Computed values

MACE-MPA-0 (machine-learned potential) run on Mg₂ZnO₃ [C2/m], +0.75% biaxial strain in the (001) plane finished: volume per atom = 9.9 Å3/atom
PBE+D3(BJ) run on zincblende MgS finished: volume per atom = 22.2 Å3/atom [measured: MgS (Fm-3m): volume 17.61 Å³/atom (diffraction)]
r²SCAN run on ordered Al₀.₇₅In₀.₂₅ [I4/mmm] finished: volume per atom = 18.5 Å3/atom
PBE run on SrCu₂B₂O₆ [I4/mcm], +2% biaxial strain in the (100) plane (remark: not the ground state) finished: volume per atom = 13.3 Å3/atom [measured: unstrained SrCu2B2O6 (I4/mcm): volume 12.25 Å³/atom (diffraction)]
GFN1-xTB (tight binding) run on Ti [Fm-3m], -3% biaxial strain in the (110) plane finished: volume per atom = 17.8 Å3/atom [measured: unstrained Ti (P63/mmc): volume 17.64 Å³/atom (diffraction)]
PBE run on stannite Cu₂FeSnS₄ finished: volume per atom = 20.1 Å3/atom [measured: volume 19.91 Å³/atom (diffraction)]
PBE run on Pt₃NiGe₂Si₂ [Pm], +2.4% uniaxial strain along [010] finished: volume per atom = 15.5 Å3/atom
PBEsol run on ordered Si₀.₈₇₅Ge₀.₁₂₅ [P-43m] finished: volume per atom = 20.4 Å3/atom
SevenNet-0 (machine-learned potential) run on Sn₃Bi₂ [Pn-3m] finished: volume per atom = 39.7 Å3/atom
PBEsol run on monoclinic CoGe finished: volume per atom = 12.9 Å3/atom
optB88-vdW run on Ge₂BiSbSe₅ [R3m] finished: volume per atom = 27.7 Å3/atom
PBE run on CaPt5 [P6/mmm] finished: volume per atom = 18.5 Å3/atom
PBE run on SiGa [F-43m] finished: volume per atom = 22.7 Å3/atom
GFN1-xTB (tight binding) run on ordered Si₀.₅Ge₀.₅ [P-3m1] finished: volume per atom = 23.1 Å3/atom
PET-MAD-S 1.6 (machine-learned potential) run on CuGaCd [Pmmm] finished: volume per atom = 17.9 Å3/atom
optB88-vdW run on WReS₂Se₂ [P3m1] finished: volume per atom = 19.6 Å3/atom
r2SCAN+D3(BJ) run on Bi [Im-3m] finished: volume per atom = 30.3 Å3/atom [measured: Bi (R-3m): volume 35.38 Å³/atom (diffraction)]
LDA run on B1 ZrN finished: volume per atom = 11.6 Å3/atom [measured: volume 11.99 Å³/atom (diffraction)]
PBE run on Ta₃V₈W [R3m], -2.4% biaxial strain in the (0001) plane finished: volume per atom = 14.6 Å3/atom
rVV10 run on Mn₂SbBr [P3m1] finished: volume per atom = 25.2 Å3/atom
PBEsol run on CrCo2Al [Fm-3m], +1.5% biaxial strain in the (111) plane finished: volume per atom = 11.4 Å3/atom
EAM (force field) run on CoAgAl [P3m1] finished: volume per atom = 14.9 Å3/atom
PET-MAD-S 1.6 (machine-learned potential) run on NaLiNb2Se6 [R32] finished: volume per atom = 23.4 Å3/atom
PET-OMAD-S+D3(BJ) (machine-learned potential) run on ordered Sc₀.₅Al₀.₅N [P3m1], +1.2% uniaxial strain along [11-20] finished: volume per atom = 12.0 Å3/atom
PET-OMat-S (machine-learned potential) run on ScAlAs₂ [R3m] finished: volume per atom = 26.1 Å3/atom
MACE-MPA-0 (machine-learned potential) run on NaBiS₂ [R-3m], +2.25% biaxial strain in the (0001) plane finished: volume per atom = 25.2 Å3/atom
PBEsol+U run on GeTi₃O₈ [P2/m] finished: volume per atom = 10.5 Å3/atom
LDA run on ordered Mo₀.₅W₀.₅PBr [P-6m2] finished: volume per atom = 17.5 Å3/atom
MACE-MPA-0 (machine-learned potential) run on baddeleyite-type NbNO [P21/c], +1.5% biaxial strain in the (001) plane finished: volume per atom = 11.3 Å3/atom [measured: unstrained NbNO (P21/c): volume 10.65 Å³/atom (diffraction)]
PBE run on KGePBr₂ [P-6m2], at 1.5 GPa finished: volume per atom = 29.0 Å3/atom
rev-vdW-DF2 run on TaSn₂S₃Se₃ [P3m1], at 0.5 GPa finished: volume per atom = 22.8 Å3/atom
RPBE run on cubic double perovskite Sr₂GaSbO₆, +2% biaxial strain in the (110) plane finished: volume per atom = 13.7 Å3/atom